[r²SCANh] GaTiTaO6 (gallium titanium tantalum oxide) in P42nm: energy of formation = -2.90 eV per atom
[DFT (r2SCAN)] Cu2TiSe3 (copper titanium selenide) in C2/m: volume = 19.5 Å³ per atom
[hybrid DFT (HSE06)] Ca2Ti3O8 (calcium titanium oxide) in C2/m, temperature: 300: lattice thermal conductivity in its best direction at 300 K by the Boltzmann equation in HSE06 = 3.64 W/(m K), mean lattice thermal conductivity with one isotope of each element at 300 K by the Boltzmann equation in HSE06 = 3.27 W/(m K), share of the heat-carrying phonons' scattering that is by four-phonon collisions at 300 K by the Boltzmann equation in HSE06 = 20.5 %, free path beyond which half of the heat is carried at 300 K by the Boltzmann equation in HSE06 = 20.4 nm, lattice thermal conductivity along a at 300 K by the Boltzmann equation in HSE06 = 3.03 W/(m K), lattice thermal conductivity along b at 300 K by the Boltzmann equation in HSE06 = 3.23 W/(m K)
[a photodiode's simulation (drift-diffusion, with HSE06's gap and AMSET on r²SCAN's bands)] Rb2S2 (rubidium sulfide) in P-62m: photodiode bandwidth = 1.96 GHz, bandwidth-efficiency product = 1.96 GHz, saturation current density = 116.8 A/cm², quantum efficiency at 266 nm = 100 %
[hybrid DFT (HSE06)] monoclinic LaBO3: calculated band gap = 6.23 eV
[r²SCAN+rVV10] double perovskite Sr2ScSbO6 in P21/c: energy of formation = -3.04 eV per atom
[at 0 K, r²SCAN] defect chalcopyrite ZnGa2Te4: largest clamped Pockels coefficient r = 6.07 pm/V, largest clamped n³r over the permittivity along the field = 13.96 pm/V, clamped n³r in the best direction = 161.7 pm/V
[DFT (r2SCAN)] Fe2Pt3Al intermetallic in Cmmm: energy of formation = -0.58 eV per atom
[TASK] CsSrP (cesium strontium phosphide) in P4/nmm: calculated excess of the least direct gap over the band gap in TASK = 0.14 eV
[DFT (PBEsol)] Ti3Ni13 intermetallic in P4/mmm (remark: the magnetic order is undecided): net moment = 0.12 μB per atom
[hybrid DFT (HSE06)] Mg2InAsN4 in Pmn21: calculated least direct gap = 3.04 eV
[hybrid DFT (HSE06)] tetragonal NaTaO3 in P4/mbm: energy of formation = -2.73 eV per atom [expt.: NaTaO3 (orthorhombic perovskite, Pnma): formation enthalpy -1378 kJ/mol (powder, 298 K, oxide melt solution calorimetry with thermochemical cycle)]
[Boltzmann equation in r²SCAN+U] Fe2Ti2O7 (iron titanium oxide) in P-1, temperature: 300: mean width of the phonons, as a share of their frequency, in r2SCAN+U at 300 K = 2.4 %, share of the lattice thermal conductivity that is tunnelling between modes at 300 K by the Boltzmann equation in r2SCAN+U = 14.00 %
[DFT (r2SCAN)] Mn2Pd4AlSn intermetallic in R-3m, (0001) slab: work function = 4.71 eV
[G0W0 from HSE06] GaSiTe3 in P-31m, start: HSE06: least direct gap by G0W0 from HSE06 = 0.85 eV, excess of the least direct gap over the band gap by G0W0 from HSE06 = 0.31 eV
[DFT (r2SCAN)] Co2Ga3 intermetallic in P-3m1 (remark: the magnetic order is undecided): largest atomic moment = 0.71 μB, magnetisation = 0.23 T, size of the spin polarisation at Fermi level = 43 %, lead of parallel spins over the best other order = 1 meV per magnetic atom